First-principles data

compound & space group & system & functional & calculated electronic band gap [eV] & experiment \\
\hline
cubic NaAg2 & Fd-3m, cubic & at 2.5 gigapascals & PW91 & 0.00 & NaAg2 (Fd-3m) at ambient pressure: band gap 0 eV (a metal, no gap) \\
tetragonal La2AsF2Cl & P4mm, tetragonal & - & HSE & 0.87 & - \\
orthorhombic InGaO3 & Pnma, orthorhombic & - & HSE03 & 3.15 & InGaO3 (β-Ga2O3 type, C2/m): band gap 3.3 eV (approximate) \\
Os4Li3Si3 & C2/m & - & revTPSS & 0.00 & - \\
trigonal yttrium oxysulphide & - & biaxial ε∥ = +2%, (11-20) plane & HSE03 & 3.71 & unstrained Y2O2S (P-3m1): band gap 4.6 eV \\
tetragonal ordered PbS0.6Te0.4 & I4/mmm, tetragonal & - & LDA & 0.00 & - \\
trigonal titanium(IV) sulfide & P-3m1, trigonal & biaxial ε∥ = +1.2%, (0001) plane & LDA (VWN) & 0.00 & unstrained TiS2 (C6 (CdI2 type), P-3m1): optical gap 0.7 eV (298 K, near-stoichiometric, slightly Ti-rich) \\
LiBiO2 & P4mm & - & LDA (VWN) & 1.51 & - \\